MACE-MPA-0 (machine-learned potential) predicts that Ti2CaBaO6 (P4/mmm, No. 123) (under an applied pressure of 4 GPa) has a V/N of 12.2 Å³ per atom.

PBE gives Mn3CoO4 (R-3m) an average DOS within approximately ±0.2 eV of the Fermi level of 0.697 states/eV per atom, a spin polarization near the Fermi level of -5.06 % and a maximum local spin moment of 4.186 Bohr magnetons.

PBE predicts that SnNiSe (P213, No. 198) ((111)-plane biaxial strain: -3%) has a V/N of 18.4 Å³ per atom.

PET-MAD-S 1.6 (machine-learned potential) gives beryllium silicon nitride (P-6m2, No. 187) (remark: without LO-TO splitting) a top zone-centre optical mode of 1064 cm-1.

PBEsol predicts that GeHf2O6 (C222, No. 21) (remark: without LO-TO splitting) has a top zone-centre optical mode of 978 cm-1.

r²SCAN predicts that IrTi2HfSi4 (Pm, No. 6) has a V/N of 15.0 Å³ per atom.

PBEsol+D3(BJ) gives PbFCl-type BaFI (+0.8% uniaxial strain parallel to [100]) (remark: doubtful) a hole conductivity effective mass (directional harmonic mean) of 0.866 m₀.

PW91 gives In3GaP4 (Pmmm) (at 3 GPa) a V/N of 20.4 Å³ per atom.

MACE-MPA-0 (machine-learned potential) gives Sn2NiAu (P-6m2, No. 187) ((0001)-plane biaxial strain: -1.2%) a V/N of 20.3 Å³ per atom.

SevenNet-l3i5 (machine-learned potential) gives CoLa2O4 (I4/mmm, No. 139) ((001)-plane biaxial strain: +1%) a V/N of 14.0 Å³ per atom. When unstrained CoLa2O4 (Cmce) is measured, the volume is 13.50 Å³/atom (diffraction).

LAK gives TiHfSr3O7 (I4mm, No. 107) ((110)-plane biaxial strain: -2%) a calculated E_g^dir of 2.748 eV.

rSCAN predicts that Al2CuCo (P-6m2, No. 187) has a net spin moment of 0.27 μB/atom.

PET-MAD-S 1.6 (machine-learned potential) gives HfTiO4 (P21/c) (-1% uniaxial strain along [100]) a strain energy of 0.682 meV/atom and a tension-positive uniaxial stress of -1.885 GPa.

PBE predicts that Co4NaKSe4 (C2/m, No. 12) has a calculated bandgap energy of 0.00 eV.

LDA predicts that magnesium ditantalate (Cmmm, No. 65) (remark: doubtful: it includes the strain energy of another functional's geometry) has a formation energy per atom of -3.27 eV per atom.

PBEsol gives Cu4AlSi (P-6m2) a formation energy per atom of -0.06 eV per atom.

HSE06@PBE predicts that caesium hexafluorobismuthate (R-3, No. 148) (+1% biaxial (0001) strain at constant perpendicular cell length) has a calculated E_g^dir of 5.064 eV.

PBE gives tetragonal SrTiO3 (I4/mcm) (-3% biaxial strain in the (001) plane) a V/N of 11.8 Å³ per atom. In the lab, unstrained SrTiO3 (I4/mcm) shows a volume of 11.84 Å³/atom (diffraction).

LDA predicts that α-BeCl2 (Ibam) has an average electron effective mass of 0.59 m₀.

PBEsol predicts that thortveitite-type In2Ge2O7 (C2/m) (-1.5% uniaxial strain along [001]) has a longest Ge bond length in the first coordination shell of 1.764 angstrom and a mean strain normal to the load axis of 0.539 %.

r²SCAN predicts that NiCu11 (P-6m2, No. 187) (remark: doubtful) has an average DOS within approximately ±0.4 eV of the Fermi level of 0.405 states/eV per atom.

PET-OMat-S (machine-learned potential) gives NiIrFe2 (P4/mmm, No. 123) (remark: without LO-TO splitting) a top zone-centre optical mode of 249 cm-1.

LDA gives SnSiPAs (R3m, No. 160) a formation energy per atom of 0.11 eV per atom.

SevenNet-0 (machine-learned potential) gives TiHf2N2O (I4/mmm, No. 139) a V/N of 11.2 Å³ per atom.

LDA predicts that Cd2PbS2Se (P3m1, No. 156) has a calculated bandgap energy of 1.04 eV.

WC predicts that AlY2Sc2N5 (C2/m, No. 12) (remark: doubtful: the gap is so narrow that the bands may be inverted) has an average electron effective mass of 0.23 m₀.

MACE-MPA-0 (machine-learned potential) gives Pb3Si3N8 (P-6, No. 174) a c44 of 31.08 GPa, a Hill-averaged Poisson ratio of 0.277, a polycrystalline longitudinal elastic wave velocity v_l of 4.056 km s⁻¹, a S-wave velocity of the polycrystalline material of 2.252 km s⁻¹ and an elastic-constant Debye temperature T_D of 306.7 K.

LDA gives TaBiSr2O6 (P4/mmm, No. 123) a lowest ω_opt(Γ) (< 0 if imaginary) of -231.9 cm-1.

PET-MAD-S 1.6 (machine-learned potential) predicts that BaCaF4 (R-3m) has a V/N of 16.6 Å³ per atom.

LDA predicts that In3GaTe2Se2 (F222) has a V/N of 27.1 Å³ per atom.

r2SCAN+D3(BJ) predicts that InGa3S4 (P3m1) (+1% biaxial strain in the (0001) plane) has an average electron effective mass of 0.21 m₀.

PBE+D3(BJ) gives InGaTe2 (P-6m2) a formation energy per atom of -0.28 eV per atom.